{"formula": "orthorhombic La3Pd5Si", "sg": "Imma", "xc": "r2SCAN+rVV10", "volume [Å³/atom]": 20.7}
{"formula": "beta-tin(II) selenide", "xc": "optB86b-vdW", "volume [Å³/atom]": 26.6, "experiment": "SnSe (Fm-3m): volume = 27.27 Å³/atom (diffraction)"}
{"formula": "CoSi31B16P16", "sg": "C2", "xc": "r2SCANh", "volume [Å³/atom]": 15.1}
{"formula": "layered perovskite distrontium iridium tetroxide", "xc": "DFT (r2SCAN)", "volume [Å³/atom]": 13.9, "experiment": "volume = 13.89 Å³/atom (diffraction)"}
{"formula": "rhombohedral Fe3Co2Ga3", "sg": "R3m", "xc": "DFT (r2SCAN)", "volume [Å³/atom]": 12.1}
{"formula": "tetragonal BaS3 (barium trisulfide)", "sg": "P-421m", "xc": "DFT (r2SCAN)", "volume [Å³/atom]": 25.2, "experiment": "BaS3 (P21212): volume = 24.16 Å³/atom (diffraction)"}
{"formula": "orthorhombic PbGe7O16", "sg": "Immm", "xc": "DFT (r2SCAN)", "volume [Å³/atom]": 9.9}
{"formula": "Ac2BiO2", "sg": "I4/mmm", "xc": "DFT (r2SCAN)", "volume [Å³/atom]": 26.1}
{"formula": "tetragonal Hf3Te", "sg": "P4/nmm", "xc": "DFT (r2SCAN)", "volume [Å³/atom]": 24.5}
{"formula": "tetragonal SmAsO4 (samarium(III) arsenate)", "sg": "I41/a", "xc": "DFT (r2SCAN)", "volume [Å³/atom]": 12.3}
{"formula": "rhombohedral CdIn4As4Se", "sg": "R3m", "xc": "r2SCAN+rVV10", "volume [Å³/atom]": 28.2}
{"formula": "orthorhombic Ag2SnTeS2", "sg": "Cmc21", "xc": "r2SCAN+rVV10", "volume [Å³/atom]": 26.7}
{"formula": "monoclinic PrLu31O32(O2)16", "sg": "Cm", "xc": "DFT (r2SCAN)", "volume [Å³/atom]": 12.2}
{"formula": "Hg2Tl7", "sg": "P-3m1", "xc": "r2SCAN+rVV10", "volume [Å³/atom]": 28.3}
{"formula": "Li9V21O40", "sg": "I-4", "xc": "r2SCAN+U", "volume [Å³/atom]": 10.2}
{"formula": "monoclinic CsZnBr3", "sg": "C2/c", "xc": "r2SCAN+rVV10", "volume [Å³/atom]": 33.6}
{"formula": "orthorhombic K2Hf2O5", "sg": "Pnna", "xc": "DFT (r2SCAN)", "volume [Å³/atom]": 15.0}
{"formula": "orthorhombic Y6Mg5Sn", "sg": "Cmmm", "xc": "DFT (r2SCAN)", "volume [Å³/atom]": 27.2}
{"formula": "monoclinic Ag2HgSiSeS3", "sg": "Cm", "xc": "DFT (r2SCAN)", "volume [Å³/atom]": 23.1}
{"formula": "tetragonal LaNi2Ge3", "sg": "I4/mmm", "xc": "DFT (r2SCAN)", "volume [Å³/atom]": 17.6}
{"formula": "rutile niobium dioxide", "sg": "P42/mnm", "xc": "DFT (r2SCAN)", "volume [Å³/atom]": 11.8, "experiment": "NbO2 (I41/a): volume = 11.71 Å³/atom (diffraction)"}
{"formula": "orthorhombic Ca2Al2O5 (dicalcium aluminate)", "sg": "Ima2", "xc": "hybrid DFT (HSE06)", "volume [Å³/atom]": 11.3}
{"formula": "monoclinic Fe2O(PO4)", "sg": "C2/c", "xc": "hybrid DFT (HSE06)", "volume [Å³/atom]": 11.2, "experiment": "volume = 11.10 Å³/atom (diffraction)"}
{"formula": "monoclinic AgIn31Sn16S16", "sg": "P2", "xc": "r2SCAN+rVV10", "volume [Å³/atom]": 30.2}
{"formula": "tetragonal La2MgAl7", "sg": "P-4m2", "xc": "r2SCAN+rVV10", "volume [Å³/atom]": 21.7}
{"formula": "triclinic Ca2MnTaO6", "sg": "P-1", "xc": "DFT (r2SCAN)", "volume [Å³/atom]": 11.7}
{"formula": "tetragonal Sc2Rh5CuB2", "sg": "P4/mbm", "xc": "DFT (r2SCAN)", "volume [Å³/atom]": 12.9}
{"formula": "monoclinic Ge5Se6", "sg": "C2/m", "xc": "r2SCAN+rVV10", "volume [Å³/atom]": 22.3}
{"formula": "AgMg2InS4", "sg": "Cm", "xc": "DFT (r2SCAN)", "volume [Å³/atom]": 23.5}
{"formula": "tetragonal Mg2Rh5SiB2", "sg": "P4/mbm", "xc": "DFT (r2SCAN)", "volume [Å³/atom]": 12.4}
{"formula": "ZnBeTe2", "sg": "P-4m2", "xc": "DFT (r2SCAN)", "volume [Å³/atom]": 25.6}
{"formula": "orthorhombic Sc5Ge2Sb2", "sg": "Cmce", "xc": "r2SCAN+rVV10", "volume [Å³/atom]": 21.8}